DFT results

AlMg₆Sn (P4/mmm) was studied in DFT-r2SCAN, where its atomic volume equals 21.3 Å³ per atom.
Mo₅NbTi₂ (P4/mmm) was studied in DFT-r2SCAN, where its atomic volume equals 15.9 Å³ per atom.
TlSe-type In₀.₅Ga₀.₅Se (I4/mcm) (at a pressure of 2 GPa) was studied in N12, where its atomic volume equals 23.6 Å³ per atom.
Within HSEsol, HfMo6P4 (P-6m2) is found to have an atomic volume of 14.3 Å³ per atom.
Within BEEF-vdW, C₁₈H₁₀Cl₂N₂O₄ (P2₁/c) is found to have an atomic volume of 11.4 Å³ per atom. Experiment gives it a volume of 10.73 Å³/atom (300 K, diffraction).
BaCaSnBiO6 (F-43m) was studied in DFT (LDA), where its atomic volume equals 14.4 Å³ per atom.
Within r2SCAN+D3(BJ), Br₇GaSe (Pc) (+1% axial strain in the [100] direction) is found to have an atomic volume of 33.9 Å³ per atom. In experiments on unstrained Br7GaSe (Pc), the volume is 33.69 Å³/atom (208 K, diffraction).
Within HSE12s, BiTi₂WZr₄ (Amm2) is found to have an atomic volume of 20.7 Å³ per atom.